Cs4In4Po3Te (space group Cm) | HSE06 | calculated energy band gap 0.00 eV
Al₅Ga₃PAs₇ (space group Pm, monoclinic) | MACE-MPA-0 (machine-learned potential) | θD from elastic constants 347.8 K
TiVIr6 (space group P-6m2) | r²SCAN | density of states within about 0.2 eV of the Fermi energy 0.530 states/eV per atom
Ga2GeTe (space group Pmn21) | HSE06 | calculated energy band gap 0.40 eV
HgPb₃Se₄ (space group P1, triclinic) | r²SCAN (remark: doubtful) | direction-averaged hole mass mh (harmonic mean) 0.180 mₑ
Ag₅ScAs (space group P4/mmm, tetragonal) | LDA | density of states within about 0.2 eV of the Fermi energy 0.543 states/eV per atom
VInMg₂O₆ (space group R3, rhombohedral) | WC | formation energy per atom -2.40 eV atom⁻¹
Al₃Cu₂NiSc₃ (space group P-62m, hexagonal) | PBEsol | average volume per atom 16.0 Å3/atom
GeClBr (space group C2/m, monoclinic), at a pressure of 4 GPa | r2SCAN+rVV10 | CBM effective mass 0.42 mₑ
TaCu3 (space group Fm-3m) | r²SCAN | a 5.927 angstrom | theoretical density 11.86 g/cm3 | average nearest-neighbour interatomic distance 2.566 angstrom
lithium barium orthosilicate (space group I-42m, tetragonal), (100) in-plane biaxial strain of -2% | HSE06 | calculated energy band gap 6.47 eV
Sn₄CGe₃ (space group P3m1, trigonal) | HSE06 | average volume per atom 25.3 Å3/atom
BaLa2SnO6 (space group R-3) | HSE06 | formation energy per atom -2.83 eV atom⁻¹
Ba₆K₃SbP₂O₃ (space group C2/m, monoclinic) | PBEsol | formation energy per atom -1.46 eV atom⁻¹
C12H10Br2ZnN2O4 (space group P-1) | vdW-DF-C09 | CBM effective mass 2.32 mₑ
Hf₂Sc₃N₄ (space group R-3m, rhombohedral), +1% strain applied along the [0001] axis | r2SCAN+D3(BJ)-ATM | calculated energy band gap 0.00 eV
Pt₃Ge (space group I4/mcm, tetragonal), at a pressure of 9 GPa | PBEsol | average volume per atom 14.5 Å3/atom
Ni₃CoGe₂Si₂ (space group Amm2, orthorhombic) | HSE06 (remark: doubtful: it includes the strain energy of another functional's geometry) | formation energy per atom -0.28 eV atom⁻¹
GaAl₃Ru₄V₄Nb₄ (space group P-43m, cubic) | r²SCAN | theoretical density 7.792 g/cm3 | average nearest-neighbour interatomic distance 2.689 angstrom | a 6.222 angstrom | average distance from the V site to its 8 nearest neighbors 2.694 angstrom
Bi₂Zn (space group P-3m1, trigonal), +1.8% [1-100]/[0001] shear strain | PBEsol (remark: doubtful) | E(ε) − E(0) 0.486 meV per atom
alpha-manganese sulphate, (001) in-plane biaxial strain of -1.2% | PBEsol+U | maximum site-projected spin moment 4.700 μB [measured: MnSO4 (Cmcm): ordered moment 4.8 μB (for Mn, at 4.2 K, by neutron diffraction, on a polycrystal)]
anti-NiAs-type niobium mononitride | optPBE-vdW | average volume per atom 10.8 Å3/atom [measured: volume 10.55 Å³/atom (diffraction)]
PdSe2 (space group Pa-3) | PET-OMat-S (machine-learned potential) | average volume per atom 20.6 Å3/atom [measured: PdSe2 (Pbca): volume 21.20 Å³/atom (diffraction)]
KRbC₂O₂ (space group Cmcm, orthorhombic), -1.5% strain applied along the [010] axis | PBEsol | CBM effective mass 0.64 mₑ